| formula | space group | case | observed | theory | remark | result |
|---|---|---|---|---|---|---|
| Ga$_3$P$_2$As | Cc | -1% biaxial strain parallel to (001) | - | DFT-LDA | doubtful | average electron effective mass 0.08 m_0 |
| FeCoNi | P3m1 | - | - | DFT (r2SCAN) | - | electronic density of states near the Fermi level (within about 0.2 eV) 0.986 states/eV per atom; mean Fermi speed 2.994 10⁵ m/s; DOS spin polarization near E$_F$ -72.41 %; largest single-site spin moment (m$_{max}$) 2.844 μ_B |
| Cs$_2$Ag$_4$Cl$_4$IBr | Pm | -0.8% [001] uniaxial strain | - | CHGNet 0.3.0 (machine-learned potential) | - | strain energy E$_s$ 0.026 meV/atom; longitudinal stress in uniaxial tension (+) or compression (−) -0.030 GPa |
| Pb$_3$S$_2$Se | P$\bar{3}$m1 | - | - | DFT (r2SCAN) | - | computed minimum direct band gap 0.553 eV |
| CsCl-type TiZn | - | - | - | DFT (PBE) | - | V/N 15.7 Å³ per atom |
| PtAl$_4$ | Ccce | - | - | DFT (PBEsol) | - | computed band gap 0.00 eV |
| rock-salt CaSe | Fm-3m | +1.5% uniaxial strain along [110], other dimensions held | unstrained CaSe (Fm-3m): smallest direct gap = 4.9 eV (at an unstated temperature) | SCAN | - | computed minimum direct band gap 3.441 eV |
| ZrS2O6 | Pa-3 | - | - | DFT (PBE) | - | average electron effective mass 1.06 m_0 |